Simulation summary

formula	space group	lab value	theory	remark	total magnetic moment per atom [μ_B/atom]
LiHgAsO$_{4}$	No. 82	-	r2SCAN	-	0.0
Mo$_{2}$GaC MAX phase	No. 194	-	revTPSS	-	0.0
scandium indium nitride Sc$_{6}$In$_{2}$N	No. 225	-	r2SCAN+rVV10	the magnetic order is undecided	0.2
1T-RhTe2	P-3m1	-	vdW-DF-cx	-	0.0
bismuth magnesium iron oxide BiMg$_{2}$FeO$_{6}$	No. 146	-	r2SCAN+rVV10	-	0.0
Pb3SnTe4	R-3m	-	HSE06+D3	-	0.0
GdCo2Si2	I4/mmm	-	r2SCAN	-	0.0
calcium molybdenum oxide Ca$_{3}$MoO$_{6}$	No. 14	-	HSE06	-	0.0
Na$_{2}$ZrGeO$_{5}$	No. 14	-	r2SCAN	-	0.0
Hf5GaSb3	P63/mcm	-	r2SCAN	-	0.0
CZTS	No. 31	-	HSE06	-	0.0
Sn$_{13}$O$_{10}$F$_{6}$	No. 15	-	r2SCAN	-	0.0
barium manganese gallium fluoride BaMnGaF$_{7}$	No. 15	-	r2SCAN	-	0.0
chromium zirconium oxide CrZr$_{15}$O$_{32}$	No. 1	-	r2SCAN0	the magnetic order is undecided	0.0
lanthanum gold zinc arsenide LaAuZnAs$_{2}$	No. 8	-	r2SCAN+rVV10	-	0.0
NaGa4	I4/mmm	-	r2SCAN+rVV10	-	0.0
NbBr2	C2/m	-	r2SCAN+rVV10	-	0.0
hafnium tin oxide HfSn$_{15}$O$_{32}$	No. 69	-	B3LYP	-	0.0
uranium digermanide	No. 65	saturation moment per atom = 0.47 μB (single crystal, 2 K, SQUID magnetometry)	r2SCAN	-	0.0
Li-Mg-Ga compound Li$_{6}$MgGa$_{2}$	No. 166	-	r2SCAN+rVV10	-	0.0
hafnium zinc germanide HfZn$_{2}$Ge	No. 123	-	r2SCAN	-	0.0
Pd(AsF$_{6}$)$_{2}$	No. 2	-	r2SCAN+rVV10	-	0.0
PuNi3-type PrNi$_{3}$	-	saturation moment per atom = 0.393 μB (probably not fully saturated)	r2SCAN	4f moments left out; the magnetic order is undecided	0.1
La₃PbN	No. 221	-	r2SCAN+rVV10	-	0.0